PBEsol+DMFT predicts that Ga2Ru (space group Fddd) (-2% biaxial strain in the (100) plane) has a largest lasting moment of a d shell in the paramagnet of 0.000 μB and a largest instantaneous moment of a d shell of 1.451 μB. r²SCAN-L predicts that Cu2SiS3 (space group Cmc2_1) (+1.5% biaxial strain in the (010) plane) has a theoretical smallest direct gap of 1.517 eV. Experimentally, unstrained Cu2SiS3 (Cc) has a band gap of 2.56 eV (powder). DFT (PBEsol) predicts that ordered Sn0.5Ge0.25Si0.25 (space group Cm) has a volume of 21.9 Å³/atom. r2SCAN meta-GGA predicts that K4H3F (space group I4/mmm) (at 3 GPa) has a lattice constant a of 5.312 Å, a lattice constant c of 10.66 Å, a density of 1.970 g/cm³, a mean distance to the nearest neighbour of 2.632 Å, a shortest distance from H to its first shell of neighbours of 2.656 Å and a longest distance from H to its first shell of neighbours of 2.737 Å. MACE-MPA-0 (machine-learned potential) gives Cu5Ru (space group Cmmm) a shear modulus (Hill average) of 53.06 GPa, a Young's modulus (Hill average) of 142.1 GPa, a Poisson's ratio (Hill average) of 0.339, a longitudinal speed of sound in a polycrystal of 4.836 km/s, a transverse speed of sound in a polycrystal of 2.385 km/s and an elastic Debye temperature of 344.2 K. PET-OMat-S+D3(BJ) (machine-learned potential) gives Mg2SCl2 (space group R-3m) a volume of 20.1 Å³/atom. r²SCAN+D3(BJ)-ATM gives Zn2Li2RbCsO4 (space group C222) (remark: without LO-TO splitting) a highest zone-center phonon of 568 cm-1. DD-RSH-CAM predicts that RbIF6 (space group R-3) (on the lattice of CsIF6) has a theoretical smallest direct gap of 8.123 eV. PET-MAD-S 1.6 (machine-learned potential) predicts that GaAgHf2 (space group Fm-3m) has a lowest optical phonon at the zone centre (negative if imaginary) of 110.3 cm⁻¹. HSE06+D3(BJ) predicts that 1T-niobium(IV) selenide (+0.75% uniaxial strain along [1-100]) (remark: without LO-TO splitting) has a highest zone-center phonon of 334 cm-1. DFT-LDA gives La2CuGe (space group Fm-3m) a theoretical band gap of 0.00 eV. PET-OMat-S (machine-learned potential) gives Cd2Mg2Ca (space group I4/mmm) a lowest optical phonon at the zone centre (negative if imaginary) of 69.66 cm⁻¹. SOGGA predicts that IrTi (space group Cmmm) has a volume of 14.5 Å³/atom. Experimentally, IrTi (P4/mmm) has a volume of 15.21 Å³/atom (diffraction). r²SCAN+D4 gives RbO2Cl (space group Cmcm) (+1% biaxial strain in the (001) plane) a volume of 19.9 Å³/atom. HSE06 hybrid DFT gives SnRhSc2 (space group P4/mmm) a density of states within about 0.2 eV of the Fermi level of 0.363 states/eV per atom and a mean Fermi velocity of 5.942 10⁵ m/s. PET-OMat-S (machine-learned potential) gives ordered BaZn0.5Cd0.5 (space group P4/mmm) an elastic constant C44 of 15.87 GPa, a Poisson's ratio (Hill average) of 0.224, a longitudinal speed of sound in a polycrystal of 2.808 km/s, a transverse speed of sound in a polycrystal of 1.676 km/s and an elastic Debye temperature of 165.5 K. HSE06+D3(BJ) gives CdSrAsI (space group R-3m) (-2% biaxial strain in the (0001) plane) a theoretical band gap of 1.82 eV. DFT-LDA predicts that RuMo2Nb3 (space group P4/mmm) (remark: doubtful: it includes the strain energy of another functional's geometry) has a formation energy of -0.17 eV/atom. HSE06 hybrid DFT predicts that Sn3InLu2O6 (space group C2/m) has a formation energy of -2.02 eV/atom. HISS+SOC gives RuIr (space group R-3m) a theoretical band gap of 0.00 eV. rVV10 predicts that TlAuI3Br (space group Cc) has a transverse speed of sound in a polycrystal of 0.945 km/s and an elastic Debye temperature of 93.89 K. SOGGA gives FeCrB8 (space group P2/m) a density of states within about 0.4 eV of the Fermi level of 0.267 states/eV per atom and an energy of mixing from FeB4 and CrB4 in the Pnnm structure of -3.264 meV/atom. DFT (PBEsol) predicts that KHBr2 (space group I4/mcm) has a lowest optical phonon at the zone centre (negative if imaginary) of 37.15 cm⁻¹, a mean electronic relative permittivity of 2.991, a long-wavelength refractive index (mean over directions) of 1.729 and a birefringence (extraordinary less ordinary index) of -0.205. DFT-LDA gives CuBa2 (space group P-3m1) a volume of 42.2 Å³/atom. BLYP predicts that HgCs2Rb2P2 (space group R-3m) has a hole mass (harmonic mean over directions) of 2.220 m_e. r2SCAN meta-GGA gives GaInSSe2 (space group Cc) (-0.5% biaxial strain in the (010) plane) a static dielectric constant of 10.8. r2SCAN meta-GGA predicts that GaAl2N3 (space group Imm2) (+0.75% uniaxial strain along [001]) has a lattice constant a of 3.113 Å, a lattice constant b of 9.340 Å, a lattice constant c of 4.442 Å, a density of 4.261 g/cm³, a mean distance to the nearest neighbour of 1.898 Å and a shortest distance from Ga to its first shell of neighbours of 1.949 Å. DFT (PBEsol) gives AlAuS2 (space group C2) a theoretical smallest direct gap of 1.752 eV. PBEsol+SOC gives V3ZrS5Te3 (space group P3m1) a density of states within about 0.4 eV of the Fermi level of 0.735 states/eV per atom, a largest spin moment on one atom of 1.238 μB and a largest orbital moment on one atom, in size of 0.026 μB. r2SCAN meta-GGA predicts that TiCu4Se4 (space group I-42m) (remark: doubtful) has a hole mass (harmonic mean over directions) of 1.204 m_e. MACE-MPA-0 (machine-learned potential) gives AuInSb (space group P4/nmm) a lowest optical phonon at the zone centre (negative if imaginary) of 36.42 cm⁻¹. rVV10 gives SnLuSbTe4 (space group R3m) a formation energy of -0.57 eV/atom.